Calculated properties

RbNb4O10 (C2/m)
functional: DFT (r2SCAN)
remark: the magnetic order is undecided
maximum local magnetic moment: 0.12 Bohr magnetons
μ_0M_s: 0.04 T
absolute spin polarisation at the Fermi level: 51 %
FM stabilisation energy against the most favourable competing order: 4 meV per magnetic atom

CaGdLuO4 (Pnma)
functional: DFT (r2SCAN)
maximum local magnetic moment: 6.86 Bohr magnetons
μ_0M_s: 0.00 T
FM stabilisation energy against the most favourable competing order: -2 meV per magnetic atom

BaIrF₆ (barium hexafluoroiridate(IV)) (R3̄)
functional: DFT (r2SCAN)
remark: the magnetic order is undecided
maximum local magnetic moment: 0.51 Bohr magnetons
μ_0M_s: 0.10 T
FM stabilisation energy against the most favourable competing order: 0.0 meV per magnetic atom

MnZn₁₅Ge₁₆SbAs₂₄P₇ (P1)
functional: DFT (r2SCAN)
maximum local magnetic moment: 4.03 Bohr magnetons
μ_0M_s: 0.00 T
FM stabilisation energy against the most favourable competing order: -4 meV per magnetic atom

ScHfZrFe5Co (P-3m1)
functional: DFT (r2SCAN)
maximum local magnetic moment: 2.57 Bohr magnetons
μ_0M_s: 0.93 T
absolute spin polarisation at the Fermi level: 0.00 %
FM stabilisation energy against the most favourable competing order: 92 meV per magnetic atom

NiAs₂O₆ (P4₂/mnm)
functional: hybrid DFT (HSE06)
maximum local magnetic moment: 1.70 Bohr magnetons
μ_0M_s: 0.00 T
FM stabilisation energy against the most favourable competing order: -7.4 meV per magnetic atom
measured: NiAs2O6 (P-31m): ordered moment = 2.11 μB (for Ni, neutron powder diffraction)

CuAl3O6 (C2)
functional: r2SCAN+U
maximum local magnetic moment: 0.99 Bohr magnetons
μ_0M_s: 0.00 T
FM stabilisation energy against the most favourable competing order: -24 meV per magnetic atom

Co7RhAs16O48 (C2/m)
functional: r2SCAN+U
maximum local magnetic moment: 2.67 Bohr magnetons
μ_0M_s: 0.03 T
FM stabilisation energy against the most favourable competing order: -7 meV per magnetic atom

Ca₄VO₅ (I4/m)
functional: r2SCAN+U
maximum local magnetic moment: 2.29 Bohr magnetons
μ_0M_s: 0.00 T
FM stabilisation energy against the most favourable competing order: -25.7 meV per magnetic atom

fct CoPt
functional: DFT (r2SCAN)
maximum local magnetic moment: 2.20 Bohr magnetons
μ_0M_s: 1.07 T
absolute spin polarisation at the Fermi level: 59 %
FM stabilisation energy against the most favourable competing order: 25 meV per magnetic atom
measured: ordered moment = 1.7 μB (for Co, on a powder), net moment = 1.2 μB/atom

EuB₂O₄ (europium(II) metaborate) (Pccn)
functional: DFT (r2SCAN)
remark: the magnetic order is undecided
maximum local magnetic moment: 6.72 Bohr magnetons
μ_0M_s: 1.02 T
FM stabilisation energy against the most favourable competing order: 0.0 meV per magnetic atom

MoGa3Al12Sb15P (R3m)
functional: r2SCAN+rVV10
remark: the magnetic order is undecided
maximum local magnetic moment: 1.85 Bohr magnetons
μ_0M_s: 0.04 T
FM stabilisation energy against the most favourable competing order: -4 meV per magnetic atom